Simulation summary

Mg4IrCu (I422), 7.5 GPa / DFT (r2SCAN) / lattice constant a 6.150 Å / lattice constant c 5.235 Å / density 5.920 g/cm³ / mean distance to the nearest neighbour 2.624 Å / shortest distance from Mg to its first shell of neighbours 2.628 Å / longest distance from Mg to its first shell of neighbours 3.364 Å
3R-indium(II) selenide / r2SCAN+D3(BJ) / lattice constant a 4.023 Å / lattice constant c 25.31 Å / density 5.442 g/cm³ / mean distance to the nearest neighbour 2.645 Å [lab value: a = 4.015 Å (rhombohedral), density 5.53 g/cm³ (rhombohedral)]
tetragonal silver gallium disulfide / DFT (r2SCAN) / lattice constant a 5.756 Å / lattice constant c 10.39 Å / density 4.663 g/cm³ / mean distance to the nearest neighbour 2.354 Å / mean distance from Ga to its 4 nearest neighbours 2.287 Å [lab value: a = 5.753, c = 10.28 Å (chalcopyrite), density 4.7 g/cm³ (chalcopyrite, 298 K)]
Bi4Se3O4 (Amm2), -3.6% biaxial strain in the (010) plane / hybrid DFT (HSE06) / lattice constant a 8.043 Å / lattice constant b 4.019 Å / lattice constant c 12.83 Å / density 9.105 g/cm³ / mean distance to the nearest neighbour 2.381 Å / shortest distance from O to its first shell of neighbours 2.257 Å
Cs2CaH2F2 (I4/mmm), 1 GPa / DFT (r2SCAN) / lattice constant a 4.495 Å / lattice constant c 15.08 Å / density 3.770 g/cm³ / mean distance to the nearest neighbour 2.487 Å / shortest distance from Ca to its first shell of neighbours 2.248 Å / longest distance from Ca to its first shell of neighbours 2.281 Å
CoAsO4 (C2/m) / r2SCAN+D3(BJ) / lattice constant a 10.21 Å / lattice constant b 2.824 Å / lattice constant c 4.839 Å / density 5.321 g/cm³ / mean distance to the nearest neighbour 1.849 Å / β of the conventional cell 117.7 °
BeCN2 (I-4m2), +1% [001] uniaxial strain / DFT (r2SCAN) / lattice constant a 2.961 Å / lattice constant c 8.673 Å / density 2.142 g/cm³ / mean distance to the nearest neighbour 1.357 Å / shortest distance from C to its first shell of neighbours 1.225 Å / longest distance from C to its first shell of neighbours 1.225 Å
LaAlSeS (Pm) / hybrid DFT (HSE06) / lattice constant a 4.230 Å / lattice constant b 4.098 Å / lattice constant c 5.772 Å / density 4.867 g/cm³ / mean distance to the nearest neighbour 2.585 Å / mean distance from Se to its nearest neighbour 2.435 Å
SrMg2N2 (P-3m1), ε_biax = +1% in the (0001) plane / DFT (r2SCAN) / lattice constant a 3.646 Å / lattice constant c 6.315 Å / density 3.751 g/cm³ / mean distance to the nearest neighbour 2.294 Å / shortest distance from N to its first shell of neighbours 2.179 Å / longest distance from N to its first shell of neighbours 2.202 Å [lab value: unstrained SrMg2N2 (P-3m1): a = 3.622, c = 6.359 Å]
ScRh2NiB (P4/mmm), ε_biax = +3% in the (110) plane / DFT (r2SCAN) / lattice constant a 4.118 Å / lattice constant c 3.973 Å / density 7.904 g/cm³ / mean distance to the nearest neighbour 2.185 Å / shortest distance from B to its first shell of neighbours 1.986 Å / longest distance from B to its first shell of neighbours 2.059 Å
Mg4ZnO5 (I4/m) / DFT (r2SCAN) / lattice constant a 6.663 Å / lattice constant c 4.208 Å / density 4.313 g/cm³ / mean distance to the nearest neighbour 2.088 Å
chalcopyrite copper gallium ditelluride, +1.5% [110] uniaxial strain / hybrid DFT (HSE06) / lattice constant a 6.109 Å / lattice constant c 11.94 Å / density 5.793 g/cm³ / mean distance to the nearest neighbour 2.609 Å / shortest distance from Te to its first shell of neighbours 2.598 Å / longest distance from Te to its first shell of neighbours 2.651 Å [lab value: unstrained CuGaTe2 (chalcopyrite, I-42d): a = 6.013, c = 11.92 Å, density 5.99 g/cm³]
zirconium orthogermanate (ZrGeO4) (Cmmm), ε_biax = -1.5% in the (001) plane / DFT (r2SCAN) / lattice constant a 6.425 Å / lattice constant b 6.577 Å / lattice constant c 3.095 Å / density 5.786 g/cm³ / mean distance to the nearest neighbour 1.922 Å / shortest distance from Zr to its first shell of neighbours 2.062 Å
V2AlC MAX phase (P63/mmc), +4.5% uniaxial strain along [1-100] / DFT (r2SCAN) / lattice constant a 2.980 Å / lattice constant c 12.96 Å / density 4.820 g/cm³ / mean distance to the nearest neighbour 2.190 Å / shortest distance from C to its first shell of neighbours 2.009 Å / longest distance from C to its first shell of neighbours 2.055 Å [lab value: unstrained V2AlC (MAX phase, P63/mmc): a = 2.91, c = 13.1 Å (single crystal); unstrained V2AlC (P63/mmc): density 4.87 g/cm³ (theoretical density from lattice parameters)]
CdHgZn4Te6 (P3m1) / hybrid DFT (HSE06) / lattice constant a 4.431 Å / lattice constant c 21.95 Å / density 5.962 g/cm³ / mean distance to the nearest neighbour 2.702 Å
Ga4Te3Se3 (P1), 4 GPa / DFT (r2SCAN) / lattice constant a 6.758 Å / lattice constant b 6.824 Å / lattice constant c 6.851 Å / density 5.728 g/cm³ / mean distance to the nearest neighbour 2.425 Å / shortest distance from Ga to its first shell of neighbours 2.326 Å